{"formula": "TiMoSi4", "sg": "Cmme", "xc": "DFT-PBE", "formation energy [eV/atom]": -0.44}
{"formula": "ZrSSe", "sg": "C2/m", "xc": "rev-vdW-DF2", "formation energy [eV/atom]": -1.60}
{"formula": "Rb2GeSnIBr5", "sg": "Pmmm", "xc": "revPBE+D3(BJ)", "formation energy [eV/atom]": -1.35}
{"formula": "In3AlNAs3", "sg": "P3m1", "xc": "DFT-PBEsol", "formation energy [eV/atom]": -0.14}
{"formula": "TiTaW2Mo4", "sg": "P4/mmm", "xc": "PET-OMAD-S (machine-learned potential)", "formation energy [eV/atom]": -0.13}
{"formula": "MoS2", "case": "isolated sheet", "xc": "PET-OMAD-S (machine-learned potential)", "formation energy [eV/atom]": -0.76}
{"formula": "Al3As2Sb", "sg": "I-4m2", "xc": "DFT (LDA)", "formation energy [eV/atom]": -0.37}
{"formula": "ordered Ge0.1Si0.9", "sg": "I-4", "xc": "DFT (LDA)", "remark": "doubtful: it includes the strain energy of another functional's geometry", "formation energy [eV/atom]": 0.01}
{"formula": "fluorite-type MgF2", "xc": "DFT-r2SCAN", "formation energy [eV/atom]": -3.67, "measured": "MgF2 (sellaite, P42/mnm): formation enthalpy = -1124.2 kJ/mol (298.15 K)"}
{"formula": "WMoGe2Si2", "sg": "Cm", "xc": "DFT-r2SCAN", "formation energy [eV/atom]": -0.16}
{"formula": "SnTe5", "case": "isolated sheet", "xc": "optB86b-vdW", "remark": "doubtful: it includes the strain energy of another functional's geometry", "formation energy [eV/atom]": 0.20}
{"formula": "Cd2SnGeO6", "sg": "R3", "xc": "DFT-PBE", "formation energy [eV/atom]": -1.35}
{"formula": "CoAl", "sg": "P213", "xc": "DFT-PBE", "formation energy [eV/atom]": -0.44, "measured": "CoAl (ξ): formation enthalpy = -110 kJ/mol, or -0.572 eV/atom"}
{"formula": "Sn2SeTe", "sg": "R-3m", "xc": "DFT (LDA)", "formation energy [eV/atom]": -0.35}
{"formula": "HfTi2W3N6", "sg": "P3m1", "xc": "DFT-PBE", "remark": "doubtful: it includes the strain energy of another functional's geometry", "formation energy [eV/atom]": -0.80}
{"formula": "YbPbTe2", "sg": "R-3m", "xc": "SevenNet-0 (machine-learned potential)", "formation energy [eV/atom]": -1.03}
{"formula": "Pb2MgS2Se", "sg": "P3m1", "xc": "PET-OMAD-S (machine-learned potential)", "formation energy [eV/atom]": -0.79}
{"formula": "CuAu-I-type GaAs0.5Sb0.5", "xc": "PET-OMAD-S+D3(BJ) (machine-learned potential)", "formation energy [eV/atom]": -0.15}
{"formula": "C14 YMg2", "xc": "SevenNet-0 (machine-learned potential)", "formation energy [eV/atom]": -0.09, "measured": "formation enthalpy = -42.61 kJ/mol (calorimetry)"}
{"formula": "LiFeRhO4", "sg": "Imma", "xc": "PBE+U", "formation energy [eV/atom]": -1.65}
{"formula": "La2Ag4PbGa", "sg": "R-3m", "xc": "DFT (LDA)", "formation energy [eV/atom]": -0.32}
{"formula": "PtCoSi", "sg": "Pm", "xc": "RPBE", "remark": "doubtful", "formation energy [eV/atom]": -0.45}
{"formula": "orthorhombic BaF2", "xc": "DFT (LDA)", "remark": "doubtful: it includes the strain energy of another functional's geometry", "formation energy [eV/atom]": -4.25, "measured": "BaF2 (Fm-3m): formation enthalpy = -286.9 kcal/mol (single crystal, 298 K)"}
{"formula": "K4Sb3", "sg": "Cmcm", "xc": "DFT-PBEsol", "formation energy [eV/atom]": -0.47}